Calculated properties

PrCuS2 in P21/c; r2SCAN+rVV10; volume per atom 20.0 Å^3/atom [expt.: volume = 20.10 Å³/atom (diffraction)]
Zr₂CoNi in Amm2; r2SCAN; volume per atom 16.4 Å^3/atom
AgInGeSe₄ in I-4; HSE06; volume per atom 26.9 Å^3/atom
BaInBi in P3m1; r2SCANh; volume per atom 37.9 Å^3/atom
Zn₂Sn₃O₈ in P4₃32; HSE06; volume per atom 12.6 Å^3/atom
Pt₄B₃ in C2/c; r2SCAN; volume per atom 12.6 Å^3/atom
CrRhAs in P-62m; r2SCAN; volume per atom 14.9 Å^3/atom [expt.: volume = 14.58 Å³/atom (diffraction)]
CaSm₂Mo₄O₁₆ in C2/c; HSE06; volume per atom 13.9 Å^3/atom
Hf₈Zr₂NiSb₅ in I422; r2SCAN; volume per atom 20.9 Å^3/atom
filled skutterudite BaPt₄Ge₁₂; r2SCAN+rVV10; volume per atom 19.3 Å^3/atom
PrIn₂Bi in P4/mmm; r2SCAN; volume per atom 28.1 Å^3/atom
AgSn₂Sb₃ in Cc; r2SCAN+rVV10; volume per atom 33.6 Å^3/atom
Ba₂BiInO₆ in Fm-3m; r2SCAN; volume per atom 15.2 Å^3/atom
LiBaPb₁₁ in C2/m, nonmagnetic calculation; r2SCAN+rVV10; volume per atom 31.1 Å^3/atom
Sr₃Fe₃NbSi₂O₁₄ in P321; HSE06; volume per atom 13.4 Å^3/atom
ilmenite-type MnSnO₃; r2SCANh; volume per atom 11.9 Å^3/atom [expt.: volume = 12.02 Å³/atom (diffraction)]